Simulation summary

At the DFT (PBEsol) level, AsTaO4 [#36] shows an average volume per atom of 13.0 Å³/atom.

According to r2SCAN+D3(BJ)-ATM, LaAg2InO4 [#164] (remark: without LO-TO splitting) has a maximum zone-center phonon frequency (no LO-TO splitting) of 635 1/cm.

According to HSE06 hybrid DFT, Ag2In2SeSTe2 [#1] has an average volume per atom of 30.1 Å³/atom.

At the HSE06 hybrid DFT level, α-Zr [P63/mmc] shows an average volume per atom of 23.5 Å³/atom. When Zr (P63/mmc) is measured, the volume is 23.28 Å³/atom (diffraction).

According to PBEsol+D3(BJ), PbCd5Te2S4 [P1] has a ΔE_f of -0.47 eV per atom.

At the HSE06 hybrid DFT level, Ga2SbSe [C2/m] shows a theoretical energy gap of 0.00 eV.

At the SCAN+rVV10 level, Cu2CdSiSe2Te2 [#5] shows a theoretical energy gap of 0.63 eV.

At the GFN1-xTB (tight binding) level, InGa2P3 [#119] (remark: without LO-TO splitting) shows a maximum zone-center phonon frequency (no LO-TO splitting) of 348 1/cm.

At the HSE06 hybrid DFT level, Gd2BiO2 [I4/mmm] (-1% biaxial strain in the (001) plane) shows a theoretical energy gap of 0.00 eV.

At the r2SCAN meta-GGA level, Ca2MgPAs [Cmc21] (remark: without LO-TO splitting) shows a maximum zone-center phonon frequency (no LO-TO splitting) of 351 1/cm.

According to WC, Na2AlGaS4 [#121] (remark: without LO-TO splitting) has a maximum zone-center phonon frequency (no LO-TO splitting) of 454 1/cm.

At the r2SCAN+D3(BJ) level, AsSe2S3F [P1] (remark: doubtful) shows an ε(0) of 6.7.

At the HSE06 hybrid DFT level, Mg2CdZnSe4 [#111] shows a theoretical energy gap of 2.65 eV.

At the r2SCAN+SOC level, TiTaSb [I4/mmm] shows an average volume per atom of 19.4 Å³/atom.

According to HISS, CsKPbF6 [#156] has a highest Γ-point phonon frequency of the simulation cell of 550.1 1/cm.

At the DFT (PBEsol) level, SrCoGa [#129] shows a volumetric mass density of 5.434 g/cm3, an average nearest-neighbor distance of 2.616 angstrom, a lattice parameter along the a axis of 4.208 angstrom, a cell parameter along the c axis of 7.465 angstrom and an average distance from the Co site to its 4 nearest neighbors of 2.378 angstrom.